First-principles data

Task: estimate the PBEsol result for Pd (Fm-3m) (+1.2% uniaxial strain along [001]).
Answer: resistivity from phonons at 300 K (in the basal plane) 8.368 μΩ cm, resistivity from phonons at 300 K (along c) 8.233 μΩ cm, electron-phonon coupling constant λ 0.350 and electrons' mean free path at 300 K 7.463 nm
Experiment gives unstrained Pd (Fm-3m) a resistivity of 10.5 μΩ cm (electrical conductivity) and a resistivity of 10.54 μΩ cm (polycrystal, 293 K, handbook value).

Q: What does PBEsol give for tungsten titanium carbide (WTiC2) (P-6m2)?
A: The resistivity from phonons at 300 K (in the basal plane) is 55.57 μΩ cm, the resistivity from phonons at 300 K (along c) is 107.0 μΩ cm, the electron-phonon coupling constant λ is 0.978 and the electrons' mean free path at 300 K is 1.787 nm.

Task: estimate the PBEsol result for hexagonal WC (P-6m2).
Answer: resistivity from phonons at 300 K (in the basal plane) 11.08 μΩ cm, resistivity from phonons at 300 K (along c) 11.22 μΩ cm, electron-phonon coupling constant λ 0.155 and electrons' mean free path at 300 K 25.12 nm
In the lab, WC (P-6m2) shows a resistivity of 19.157 μΩ cm (298 K) and a resistivity of 20 μΩ cm (hexagonal, 293 K).

Task: estimate the PBEsol result for TiAl3-type NbGa3 (-1.5% biaxial strain parallel to (001)).
Answer: resistivity from phonons at 300 K (in the basal plane) 20.84 μΩ cm, resistivity from phonons at 300 K (along c) 18.43 μΩ cm, electron-phonon coupling constant λ 0.099 and electrons' mean free path at 300 K 27.60 nm

Q: What does PBEsol give for ordered Zr0.5Hf0.5C (P-6m2)?
A: The resistivity from phonons at 300 K (in the basal plane) is 14.28 μΩ cm, the resistivity from phonons at 300 K (along c) is 10.50 μΩ cm, the electron-phonon coupling constant λ is 0.222 and the electrons' mean free path at 300 K is 19.16 nm.

Q: What does PBEsol give for hcp Li?
A: The resistivity from phonons at 300 K (in the basal plane) is 10.27 μΩ cm, the resistivity from phonons at 300 K (along c) is 9.668 μΩ cm, the electron-phonon coupling constant λ is 0.375 and the electrons' mean free path at 300 K is 10.39 nm.
Measurements on Li (Im-3m) find a resistivity of 8.6 μΩ cm (293 K) and a resistivity of 9.26 μΩ cm (given as conductivity). Measurements on Li (phase not stated) find an electron–phonon coupling constant of 0.41 (empirical, from tunnelling, Tc and specific heat).

Task: estimate the PBEsol result for fcc Ir (Fm-3m) (-1.5% biaxial strain parallel to (001)).
Answer: resistivity from phonons at 300 K (in the basal plane) 4.068 μΩ cm, resistivity from phonons at 300 K (along c) 3.902 μΩ cm, electron-phonon coupling constant λ 0.384 and electrons' mean free path at 300 K 9.730 nm
Experiment gives unstrained Ir (Fm-3m) a resistivity of 5.3 μΩ cm (293 K), a resistivity of 5.3 μΩ cm (298 K, near room temperature) and an electron–phonon coupling constant of 0.34 (by McMillan's formula, inverted McMillan formula from Tc and the Debye temperature).

Task: estimate the PBEsol result for TiTaNb2 intermetallic (P4mm) (in the TiTaW2 lattice).
Answer: resistivity from phonons at 300 K (in the basal plane) 31.70 μΩ cm, resistivity from phonons at 300 K (along c) 41.06 μΩ cm, electron-phonon coupling constant λ 1.669 and electrons' mean free path at 300 K 1.534 nm

Q: What does PBEsol give for hafnium niobium carbide (HfNbC2) (P4/mmm) (superlattice with a 1 + 1 repeat)?
A: The resistivity from phonons at 300 K (in the basal plane) is 21.49 μΩ cm, the resistivity from phonons at 300 K (along c) is 14.55 μΩ cm, the electron-phonon coupling constant λ is 0.609 and the electrons' mean free path at 300 K is 5.971 nm.

Q: What does PBEsol give for AlB2-type ScB2?
A: The resistivity from phonons at 300 K (in the basal plane) is 7.455 μΩ cm, the resistivity from phonons at 300 K (along c) is 8.711 μΩ cm, the electron-phonon coupling constant λ is 0.303 and the electrons' mean free path at 300 K is 13.82 nm.
Experiment gives it a resistivity of 15 μΩ cm (295 K).

Q: What does PBEsol give for AuAg2Sn intermetallic (P-6m2) (remark: doubtful)?
A: The resistivity from phonons at 300 K (in the basal plane) is 8.684 μΩ cm, the resistivity from phonons at 300 K (along c) is 12.20 μΩ cm and the electron-phonon coupling constant λ is 0.550.

Task: estimate the r2SCAN result for TiZrN2 (P-6m2) (on the lattice of HfZrN2).
Answer: resistivity from phonons at 300 K (in the basal plane) 56.63 μΩ cm, resistivity from phonons at 300 K (along c) 21.93 μΩ cm, electron-phonon coupling constant λ 0.538 and electrons' mean free path at 300 K 4.657 nm

Q: What does r2SCAN give for Pt (Fm-3m) (+1.2% biaxial strain in the (001) plane)?
A: The resistivity from phonons at 300 K (in the basal plane) is 10.86 μΩ cm, the resistivity from phonons at 300 K (along c) is 11.23 μΩ cm, the electron-phonon coupling constant λ is 0.738 and the electrons' mean free path at 300 K is 4.826 nm.
Measurements on unstrained Pt (Fm-3m) find an electron–phonon coupling constant of 0.6 (empirical, from tunnelling, Tc and specific heat). Measurements on unstrained Pt (fcc, Fm-3m) find a resistivity of 9.83 μΩ cm (273 K).

Q: What does PBEsol give for Ti2CN (P4/mmm)?
A: The resistivity from phonons at 300 K (in the basal plane) is 14.81 μΩ cm, the resistivity from phonons at 300 K (along c) is 12.73 μΩ cm, the electron-phonon coupling constant λ is 0.452 and the electrons' mean free path at 300 K is 7.269 nm.

Q: What does PBEsol give for scandium gold germanide (ScAuGe) (P63mc) (remark: doubtful)?
A: The resistivity from phonons at 300 K (in the basal plane) is 41.88 μΩ cm, the resistivity from phonons at 300 K (along c) is 121.4 μΩ cm, the electron-phonon coupling constant λ is 0.280 and the electrons' mean free path at 300 K is 48.10 nm.
In experiments on it, the resistivity is 60 μΩ cm (polycrystal, 300 K).

Task: estimate the PBEsol result for AuGa2 (Fm-3m) (+3% uniaxial strain along [001]).
Answer: resistivity from phonons at 300 K (in the basal plane) 9.995 μΩ cm, resistivity from phonons at 300 K (along c) 9.060 μΩ cm, electron-phonon coupling constant λ 0.522 and electrons' mean free path at 300 K 11.34 nm
In the lab, unstrained AuGa2 (Fm-3m) shows a resistivity of 12.9 μΩ cm (293 K, quoted from Jan and Pearson). In the lab, unstrained AuGa2 (fluorite, Fm-3m) shows an electron–phonon coupling constant of 0.442 (single crystal, by McMillan's formula, from measured Tc, assuming mu* = 0.1).

Q: What does PBEsol give for AlB2-type VB2?
A: The resistivity from phonons at 300 K (in the basal plane) is 8.430 μΩ cm, the resistivity from phonons at 300 K (along c) is 6.330 μΩ cm, the electron-phonon coupling constant λ is 0.307 and the electrons' mean free path at 300 K is 9.885 nm.
Experiment gives it a resistivity of 13 μΩ cm (295 K, handbook value).

Task: estimate the PBEsol result for TiCd intermetallic (P4/nmm) (+2% biaxial strain parallel to (001)).
Answer: resistivity from phonons at 300 K (in the basal plane) 27.16 μΩ cm, resistivity from phonons at 300 K (along c) 31.74 μΩ cm, electron-phonon coupling constant λ 0.466 and electrons' mean free path at 300 K 7.260 nm

Task: estimate the r2SCAN result for In (I4/mmm) (at 1.5 GPa) (remark: doubtful).
Answer: resistivity from phonons at 300 K (in the basal plane) 8.899 μΩ cm, resistivity from phonons at 300 K (along c) 8.938 μΩ cm, electron-phonon coupling constant λ 1.080 and electrons' mean free path at 300 K 8.370 nm
Measurements on In (I4/mmm) at ambient pressure find a resistivity of 8.33 μΩ cm (in the basal plane, 298 K) and an electron–phonon coupling constant of 0.81 (empirical, from tunnelling, Tc and specific heat). Measurements on In (tetragonal, I4/mmm) at ambient pressure find a resistivity of 8 μΩ cm (single crystal, along c, 298 K).

Task: estimate the PBEsol result for lanthanum ruthenium phosphide (LaRu2P2) (I4/mmm).
Answer: resistivity from phonons at 300 K (in the basal plane) 68.93 μΩ cm, resistivity from phonons at 300 K (along c) 18.64 μΩ cm, electron-phonon coupling constant λ 0.679 and electrons' mean free path at 300 K 3.893 nm
When it is measured, the resistivity is 110 μΩ cm (in the basal plane, 300 K, as recorded in the Material Properties Open Database).

Task: estimate the PBEsol result for hafnium vanadium tungsten carbide (HfVWC2) (R3m).
Answer: resistivity from phonons at 300 K (in the basal plane) 20.57 μΩ cm, resistivity from phonons at 300 K (along c) 19.73 μΩ cm, electron-phonon coupling constant λ 0.341 and electrons' mean free path at 300 K 8.089 nm

Q: What does r2SCAN give for AlB2-type TaB2 (P6/mmm)?
A: The resistivity from phonons at 300 K (in the basal plane) is 11.72 μΩ cm, the resistivity from phonons at 300 K (along c) is 11.74 μΩ cm, the electron-phonon coupling constant λ is 1.115 and the electrons' mean free path at 300 K is 5.560 nm.
In the lab, it shows a resistivity of 14 μΩ cm and a resistivity of 14 μΩ cm (295 K, handbook value).

Task: estimate the PBEsol result for Lu (P63/mmc) (remark: doubtful).
Answer: resistivity from phonons at 300 K (in the basal plane) 53.09 μΩ cm
Measurements on Lu (P63/mmc) find a resistivity of 76.6 μΩ cm (in the basal plane, 295 K, handbook value).

Q: What does PBEsol give for Ti2CS MAX phase?
A: The resistivity from phonons at 300 K (in the basal plane) is 13.87 μΩ cm, the resistivity from phonons at 300 K (along c) is 17.01 μΩ cm, the electron-phonon coupling constant λ is 0.114 and the electrons' mean free path at 300 K is 20.59 nm.
In the lab, it shows a resistivity of 52 μΩ cm (MAX phase, 300 K, residual resistivity ratio 2.3).